CrGeO₆W (P4₂nm), 300 K | r²SCAN+U | lattice heat conductivity 25 W/(m K) | isotopically pure lattice thermal conductivity 26 W/(m K) | κL at 100 nm grain size 11 W/(m K) | lattice thermal diffusivity αL 8.8 mm²/s | heat capacity at constant volume (Cv) 2.87 MJ/(m³ K) | anharmonic phonon linewidth as a percentage of phonon frequency (weighted by heat capacity) 0.84
NiAs-type barium oxide (P6₃/mmc), 300 K | r²SCAN | a-axis phonon thermal conductivity κph 4.2 W/(m K) | κph ∥ b 4.2 W/(m K) | κph ∥ c 5.0 W/(m K) [experiment: BaO (Fm-3m): thermal conductivity 3 W/(m K) (ceramic, 298 K), thermal conductivity 2.3 W/(m K) (300 K)]
strontium scandate (Cmcm), 300 K | r²SCAN | a-axis phonon thermal conductivity κph 11 W/(m K) | κph ∥ b 6.9 W/(m K) | κph ∥ c 7.9 W/(m K)
ordered W₀.₅Mo₀.₅SeS (P3m1), 600 K | r²SCAN+rVV10 | a-axis phonon thermal conductivity κph 40 W/(m K) | κph ∥ b 40 W/(m K) | κph ∥ c 0.49 W/(m K)
Mg₃MnO₄ (Pmmm), 300 K | r²SCAN+U | lattice heat conductivity 19 W/(m K) | isotopically pure lattice thermal conductivity 20 W/(m K) | κL at 100 nm grain size 10 W/(m K) | lattice thermal diffusivity αL 5.8 mm²/s | heat capacity at constant volume (Cv) 3.29 MJ/(m³ K) | anharmonic phonon linewidth as a percentage of phonon frequency (weighted by heat capacity) 1.4
ordered Ba₀.₅Sr₀.₅As₂ (Pm), 300 K | r²SCAN+rVV10 (remark: metallic, and in good metals electrons carry most of the heat; the lattice part leaves out scattering by electrons, so may be too high) | a-axis phonon thermal conductivity κph 2.0 W/(m K) | κph ∥ b 4.2 W/(m K) | κph ∥ c 1.4 W/(m K)
cristobalite-type boron arsenate, 300 K | r²SCAN | lattice heat conductivity 39 W/(m K) | isotopically pure lattice thermal conductivity 39 W/(m K) | κL at 100 nm grain size 20 W/(m K) | lattice thermal diffusivity αL 18 mm²/s | heat capacity at constant volume (Cv) 2.12 MJ/(m³ K) | anharmonic phonon linewidth as a percentage of phonon frequency (weighted by heat capacity) 0.70
As₆BaPt₄ (C2/c), 300 K | r²SCAN | a-axis phonon thermal conductivity κph 9.1 W/(m K) | κph ∥ b 9.8 W/(m K) | κph ∥ c 8.3 W/(m K)